Computed values

1. Cu2Sb-type MnAlGe, -1.5% biaxial strain in the (001) plane: PBEsol+DMFT calculated band-gap energy 0.0 eV [lab value: unstrained MnAlGe (P4/nmm): band gap 0 eV (metallic, no gap)]
2. BaMnP (P4/nmm): PBEsol calculated band-gap energy 0.0 eV
3. orthorhombic vanadium telluride (VTe) (Cmcm, No. 63), -1.2% uniaxial strain along [100]: HSE06 calculated band-gap energy 0.4 eV
4. monoclinic AgH₄C₂N₃S₂ (P2₁/c, No. 14): LDA calculated band-gap energy 2.3 eV
5. tetragonal magnesium mercury telluride (Mg₂Hg₃Te₅) (I4̄m2, No. 119): HSE06 calculated band-gap energy 1.1 eV
6. cubic Ta₅W₃ intermetallic (Im3̄m, No. 229): LDA calculated band-gap energy 0.0 eV
7. tetragonal cadmium magnesium telluride (Cd₂Mg₃Te₅) (I4̄m2, No. 119): r2SCAN calculated band-gap energy 2.2 eV
8. Ca2Pd3Ga (R-3m): LDA calculated band-gap energy 0.0 eV
9. monoclinic molybdenum carbide (Mo₆C₅) (C2/m, No. 12): HISS+SOC calculated band-gap energy 0.0 eV
10. cubic lithium zirconium cobalt silicide (LiZrCoSi) (F4̄3m, No. 216): HSE06 calculated band-gap energy 1.8 eV
11. rhombohedral indium selenide (In₃Se₄) (R3̄m, No. 166), -3.6% uniaxial strain along [1-100]: HSE06+D3(BJ) calculated band-gap energy 0.0 eV [lab value: In3Se4 (phase not stated): optical gap 0.55 eV (approximate, self-doped n-type)]
12. trigonal potassium magnesium bismuth chloride (KMgBiCl₆) (P312, No. 149), at 3 GPa: HSE06 calculated band-gap energy 4.9 eV